Computed values

## AgBCo$_2$O$_4$ [I$\bar{4}$2m]
PET-OMat-S (machine-learned potential) results
remark: not the ground state
cell volume per atom: 10.7 Å3/atom

## Ag$_2$Cs$_2$S$_4$Ti [C222]
LDA results
cell volume per atom: 25.6 Å3/atom
observed: Ag2Cs2S4Ti (P42/mcm): volume = 27.35 Å³/atom (153 K, diffraction)

## Y2NBi [P4/nmm], -1% biaxial strain in the (110) plane
AM05 results
density of states within about 0.2 eV of the Fermi energy: 0.122 states/eV per atom
strain energy E$_s$: 2.776 meV/atom
half-trace of the in-plane stress tensor (compression negative): -1.960 GPa

## CsI$_6$LaLiNa [R3]
PBEsol+D3 results
remark: doubtful
orientationally averaged effective hole mass (harmonic average): 1.572 m0

## NOBrF4 [I4cm], at 3 GPa
vdW-DF-cx results
cell volume per atom: 13.7 Å3/atom

## BeZnTe2 [P-4m2], +1.6% uniaxial strain along [110]
PBEsol results
cell volume per atom: 25.1 Å3/atom

## Hf3TiRh2 [P4mm], -2.25% biaxial strain in the (001) plane
TASK results
density of states within about 0.2 eV of the Fermi energy: 0.514 states/eV per atom

## c-BN, +1.5% shear strain between [110] and [001]
HSE06 results
remark: without LO-TO splitting
top zone-centre optical mode: 1103 cm-1
observed: unstrained BN (zinc blende (cubic), F-43m): highest zone-centre phonon = 1056 cm⁻¹ (Raman scattering)